Computed values

[PET-OMat-S (machine-learned potential)] Fe6IrPtAl8 (space group I4/mmm): formation enthalpy = -0.50 eV atom⁻¹
[TM] intermetallic HfPdNiAl (space group P6̄m2, no. 187): formation enthalpy = -0.66 eV atom⁻¹
[LDA] HfZrS₃Te (space group P3m1, no. 156) (remark: doubtful: it includes the strain energy of another functional's geometry): formation enthalpy = -1.46 eV atom⁻¹
[r2SCAN] Cd₃SbCl₃ (space group Pm, no. 6): formation enthalpy = -0.86 eV atom⁻¹
[PBEsol] intermetallic Mn₃Co₄Pt (space group P4̄m2, no. 115) (remark: doubtful): formation enthalpy = -0.06 eV atom⁻¹
[rev-vdW-DF2] Ta₂SnTe₃S₃ (space group Cm, no. 8): formation enthalpy = -0.59 eV atom⁻¹
[PBEsol] intermetallic VPtAl (space group P6₃/mmc, no. 194): formation enthalpy = -0.62 eV atom⁻¹
[HSE06] Zn3HgSe4 (space group Pmm2) (remark: doubtful: it includes the strain energy of another functional's geometry): formation enthalpy = -0.72 eV atom⁻¹
[r2SCAN+rVV10] C₄H₁₅B₁₁Br₆Ge (space group P1̄, no. 2): formation enthalpy = -0.35 eV atom⁻¹
[r2SCAN-L] KTlZn2As2 (space group P-3m1): formation enthalpy = -0.37 eV atom⁻¹
[r2SCAN] Rh3Cu2 (space group R-3m): formation enthalpy = 0.04 eV atom⁻¹
[r2SCAN] intermetallic Cu₄PtAl₅ (space group P4/mmm, no. 123): formation enthalpy = -0.36 eV atom⁻¹
[HSE06] intermetallic VAu₃ (space group I4/mmm, no. 139) (remark: not the ground state; doubtful: it includes the strain energy of another functional's geometry): formation enthalpy = -0.17 eV atom⁻¹
[HSE06] intermetallic PtAg₃ (space group P6₃/mmc, no. 194), starting from the Cmcm structure: formation enthalpy = 0.12 eV atom⁻¹
[r2SCAN] MgZn₂Se₂Te (space group P3m1, no. 156): formation enthalpy = -0.90 eV atom⁻¹
[PBEsol] intermetallic Ta₇Rh₆ (space group R3̄m, no. 166): formation enthalpy = -0.43 eV atom⁻¹
[PET-OMat-S (machine-learned potential)] diplatinum silicide (space group P6₃/mmc, no. 194): formation enthalpy = -0.47 eV atom⁻¹ [expt.: Pt2Si (I4/mmm): formation enthalpy = -190 kJ/mol (298.15 K, calorimetry)]
[SG4] intermetallic Ba₃LaTa₄Ir₄ (space group I4mm, no. 107): formation enthalpy = -0.24 eV atom⁻¹
[r2SCAN] P8Se11O (space group P1) (remark: doubtful: it includes the strain energy of another functional's geometry): formation enthalpy = -0.18 eV atom⁻¹
[MACE-MPA-0 (machine-learned potential)] potassium thulium oxide KTmO₂ (space group R3̄m, no. 166): formation enthalpy = -2.96 eV atom⁻¹
[BEEF-vdW] Cu₂PbSeTe₂ (space group Cmc2₁, no. 36) (remark: doubtful: it includes the strain energy of another functional's geometry): formation enthalpy = -0.11 eV atom⁻¹
[HSE06] intermetallic YAgCuSn (space group F4̄3m, no. 216) (remark: doubtful: it includes the strain energy of another functional's geometry): formation enthalpy = -0.40 eV atom⁻¹
[r2SCAN] ScNiNS (space group P4/mmm, no. 123) (remark: doubtful: a missing or small moment may come from starting with too little spin, or none): formation enthalpy = -1.01 eV atom⁻¹
[optPBE-vdW] Zn₆STeSe₄ (space group C2/m, no. 12) (remark: doubtful: it includes the strain energy of another functional's geometry): formation enthalpy = -0.40 eV atom⁻¹
[r2SCAN] Ce₂CuAuO₂S₂ (space group P2₁/m, no. 11) (remark: doubtful: it includes the strain energy of another functional's geometry): formation enthalpy = -2.10 eV atom⁻¹
[MS-B86bl] HfRuGe (space group P-6m2): formation enthalpy = -0.62 eV atom⁻¹
[HSE06] Cs₃H₂F (space group Cmmm, no. 65): formation enthalpy = -1.02 eV atom⁻¹
[PET-MAD-S 1.6 (machine-learned potential)] intermetallic MgHfPd₂ (space group Cmmm, no. 65): formation enthalpy = -0.69 eV atom⁻¹
[r2SCAN] intermetallic Fe₃Co₄Pd (space group Pm, no. 6) (remark: doubtful: it includes the strain energy of another functional's geometry): formation enthalpy = -0.05 eV atom⁻¹
[N12] SrCa4Ag5 (space group P4/mmm): formation enthalpy = -0.16 eV atom⁻¹
[TM] intermetallic PtPdSn₄ (space group P4/mmm, no. 123) (remark: doubtful: it includes the strain energy of another functional's geometry): formation enthalpy = -0.47 eV atom⁻¹
[r2SCAN-L] ZrSn₃S₆Te₂ (space group P3m1, no. 156) (remark: doubtful: it includes the strain energy of another functional's geometry): formation enthalpy = -0.64 eV atom⁻¹